Computed values

- HfZr3Se8 [P-4m2]: DFT (r2SCAN) theoretical smallest direct gap 0.715 eV
- Ge3Si [P3m1], -1.5% biaxial strain in the (0001) plane: GFN1-xTB (tight binding) (remark: doubtful: the gap is so narrow that the bands may be crossed or inverted) theoretical smallest direct gap 0.206 eV
- GeSiO4 [Fmmm], at 12 GPa: HSE06@PBE theoretical smallest direct gap 6.620 eV
- Cd2In2O5 [P6_3/mmc], on the lattice of Zn2In2O5: HSE06@PBE theoretical smallest direct gap 1.757 eV
- ZnLu2S4, sheet: PW91 (remark: doubtful: the smearing may have much effect on the result) theoretical smallest direct gap 0.157 eV
- CdBr2, freestanding sheet: DFT (LDA) theoretical smallest direct gap 3.006 eV
- rock salt BN: DFT (LDA) theoretical smallest direct gap 5.823 eV; vs experiment: BN (hexagonal layered, P63/mmc): smallest direct gap 6.36 eV (film, 300 K, photocurrent excitation spectroscopy)
- AlB2N2P [Cm], +1% biaxial strain in the (001) plane: mBJ theoretical smallest direct gap 1.935 eV
- Ba2TiSnO6 [P4/mmm], -1% biaxial strain in the (001) plane: r2SCANh theoretical smallest direct gap 3.322 eV
- In3AlGa2P6 [P31m], +2% biaxial strain in the (0001) plane, other dimensions held: HSE06@PBE theoretical smallest direct gap 1.528 eV
- BAl3N4 [P-43m]: PW91 theoretical smallest direct gap 3.408 eV
- Ru4Ge3Sn [R3], +0.8% biaxial strain in the (0001) plane: DFT (PBE) (remark: doubtful: the gap is so narrow that the bands may be crossed or inverted) theoretical smallest direct gap 0.154 eV
- WMoSTe3 [P3m1], +2% uniaxial strain along [1-100], other dimensions held: HSE06@PBE theoretical smallest direct gap 1.029 eV
- CsLi2Cl3 [Cmcm]: hybrid DFT (HSE06) theoretical smallest direct gap 6.921 eV
- Li3OCl [Pm-3m]: WC theoretical smallest direct gap 4.769 eV
- SnHfO3 [R-3], -3% biaxial strain in the (0001) plane: hybrid DFT (HSE06) theoretical smallest direct gap 3.943 eV
- Bi4PO4Cl [C2/m]: HSE06@PBE theoretical smallest direct gap 0.982 eV
- CaAl2HfO6 [Imm2], +1.2% uniaxial strain along [100]: HSE06@PBE theoretical smallest direct gap 6.055 eV
- Ga2Al2PAs3 [P-4m2], -1% biaxial strain in the (001) plane: GW (G0W0 from PBE) theoretical smallest direct gap 1.881 eV
- cubic SrF2 [Fm-3m]: DFT (LDA) theoretical smallest direct gap 6.795 eV
- calcite (CaCO3), +2.25% shear strain between [1-100] and [0001]: LAK theoretical smallest direct gap 5.912 eV
- MgS [F-43m], -0.75% uniaxial strain along [111]: HSE06@PBE theoretical smallest direct gap 4.439 eV
- Zn3SeTe2 [P3m1]: DFT (LDA) theoretical smallest direct gap 0.354 eV
- Sn2Ge3S2Te3 [Cm], -1.6% uniaxial strain along [010]: PBE0@PBE theoretical smallest direct gap 1.392 eV